{"compound": "rock-salt scandium mononitride", "space_group": "#225", "lab value": "ScN (Fm-3m): highest zone-centre phonon = 340.7 cm⁻¹ (film, spectroscopic ellipsometry)", "method": "DFT (PBE)", "remark": "without LO-TO splitting", "top zone-centre optical mode [1/cm]": 294}
{"compound": "Mg3Na2P2S", "space_group": "#123", "system": "(001)-plane biaxial strain: -2.4%", "method": "SevenNet-0 (machine-learned potential)", "remark": "without LO-TO splitting", "top zone-centre optical mode [1/cm]": 362}
{"compound": "Al7PAs6", "space_group": "R3", "method": "GFN1-xTB (tight binding)", "remark": "without LO-TO splitting", "top zone-centre optical mode [1/cm]": 405}
{"compound": "NaLiBi2O6", "space_group": "#65", "method": "MACE-MPA-0 (machine-learned potential)", "remark": "without LO-TO splitting", "top zone-centre optical mode [1/cm]": 598}
{"compound": "Y2ScAlN4", "space_group": "#139", "method": "DFT (PBE)", "remark": "without LO-TO splitting", "top zone-centre optical mode [1/cm]": 610}
{"compound": "hafnium disulphide (HfS2)", "system": "two-dimensional structure", "method": "DFT (PBE)", "remark": "without LO-TO splitting", "top zone-centre optical mode [1/cm]": 316}
{"compound": "SnBiSbS4", "system": "two-dimensional structure", "method": "PET-MAD-S 1.6 (machine-learned potential)", "remark": "without LO-TO splitting", "top zone-centre optical mode [1/cm]": 257}
{"compound": "Ti3NbN4", "space_group": "#221", "method": "vdW-DF-C09", "remark": "without LO-TO splitting", "top zone-centre optical mode [1/cm]": 593}
{"compound": "Sr2F3Cl", "space_group": "R3m", "method": "DFT (PBEsol)", "remark": "without LO-TO splitting", "top zone-centre optical mode [1/cm]": 331}
{"compound": "HfZrMoN3", "space_group": "#164", "method": "PET-OMat-S (machine-learned potential)", "remark": "without LO-TO splitting", "top zone-centre optical mode [1/cm]": 558}
{"compound": "In2SeS", "system": "sheet", "method": "DFT (PBE)", "remark": "without LO-TO splitting", "top zone-centre optical mode [1/cm]": 273}
{"compound": "Hf2IrAgSn2", "space_group": "#160", "method": "DFT (LDA)", "remark": "without LO-TO splitting", "top zone-centre optical mode [1/cm]": 192}
{"compound": "Al2SeS", "space_group": "#187", "system": "(0001)-plane biaxial strain: +1.6%", "method": "PBE+D3(BJ)", "remark": "without LO-TO splitting", "top zone-centre optical mode [1/cm]": 473}
{"compound": "WMoO6", "space_group": "#6", "system": "uniaxial strain ∥ [010]: +2.4%, transverse dimensions constant", "method": "rVV10", "remark": "without LO-TO splitting", "top zone-centre optical mode [1/cm]": 999}
{"compound": "tantalum(V) oxide (Ta2O5)", "space_group": "#65", "system": "(001)-plane biaxial strain: +1.6%", "method": "DFT (PBE)", "remark": "without LO-TO splitting", "top zone-centre optical mode [1/cm]": 774}
{"compound": "Sc2Al2C2Si", "space_group": "R3m", "method": "SevenNet-0 (machine-learned potential)", "remark": "without LO-TO splitting", "top zone-centre optical mode [1/cm]": 680}
{"compound": "δ-tungsten mononitride", "method": "MACE-MPA-0 (machine-learned potential)", "remark": "without LO-TO splitting", "top zone-centre optical mode [1/cm]": 578}
{"compound": "In2CuSn", "space_group": "#225", "method": "MACE-MPA-0 (machine-learned potential)", "remark": "without LO-TO splitting", "top zone-centre optical mode [1/cm]": 93}
{"compound": "Zn6SnO8", "space_group": "Fm-3m", "method": "DFT (LDA)", "remark": "without LO-TO splitting", "top zone-centre optical mode [1/cm]": 599}
{"compound": "Sn2GeSi", "space_group": "#25", "system": "(001)-plane biaxial strain: +2%, cell clamped out of plane", "method": "PET-OMat-S (machine-learned potential)", "remark": "without LO-TO splitting", "top zone-centre optical mode [1/cm]": 309}
{"compound": "GaScN2", "space_group": "#156", "method": "DFT (PBEsol)", "remark": "without LO-TO splitting", "top zone-centre optical mode [1/cm]": 618}
{"compound": "W2MoS6", "space_group": "#156", "method": "r2SCAN+D3(BJ)", "remark": "without LO-TO splitting", "top zone-centre optical mode [1/cm]": 475}
{"compound": "BaTaO3", "space_group": "#221", "system": "(111)-plane biaxial strain: +1.5%", "method": "DFT (PBE)", "remark": "without LO-TO splitting", "top zone-centre optical mode [1/cm]": 519}
{"compound": "vanadium dioxide(R)", "lab value": "VO2 (low-temperature phase, P21/c): highest zone-centre phonon = 710 cm⁻¹ (infrared-active, E perpendicular to a_m, infrared spectroscopy)", "method": "MACE-MPA-0 (machine-learned potential)", "remark": "without LO-TO splitting", "top zone-centre optical mode [1/cm]": 704}
{"compound": "NaBiO2", "space_group": "R-3m", "method": "DFT (LDA)", "remark": "without LO-TO splitting", "top zone-centre optical mode [1/cm]": 416}
{"compound": "TaNbCN", "space_group": "#123", "method": "PET-OMat-S (machine-learned potential)", "remark": "without LO-TO splitting", "top zone-centre optical mode [1/cm]": 556}
{"compound": "tin(IV) sulfide (SnS2)", "space_group": "#227", "system": "[110] axis strained uniaxially by +2%", "lab value": "unstrained SnS2 (P-3m1): highest zone-centre phonon = 339 cm⁻¹ (single crystal, room-temperature far-infrared reflectivity)", "method": "DFT (PBEsol)", "remark": "without LO-TO splitting", "top zone-centre optical mode [1/cm]": 315}
{"compound": "Sr2ScNbO6", "space_group": "C2/c", "method": "DFT (PBEsol)", "remark": "without LO-TO splitting", "top zone-centre optical mode [1/cm]": 808}
{"compound": "MgRuP2", "space_group": "R3m", "method": "SevenNet-0 (machine-learned potential)", "remark": "doubtful: it relaxed to a cell whose proportions differ from the given one's by over 8%; without LO-TO splitting", "top zone-centre optical mode [1/cm]": 428}
{"compound": "β-silicon nitride", "lab value": "highest zone-centre phonon = 1047 cm⁻¹ (Raman)", "method": "DFT (r2SCAN)", "remark": "without LO-TO splitting", "top zone-centre optical mode [1/cm]": 1069}
{"compound": "Ni4TiSnO8", "space_group": "F-43m", "method": "MACE-MPA-0 (machine-learned potential)", "remark": "not the ground state; without LO-TO splitting", "top zone-centre optical mode [1/cm]": 648}
{"compound": "CrAsO4", "space_group": "I-4", "system": "on the lattice of AlAsO4", "method": "CHGNet 0.3.0 (machine-learned potential)", "remark": "without LO-TO splitting", "top zone-centre optical mode [1/cm]": 638}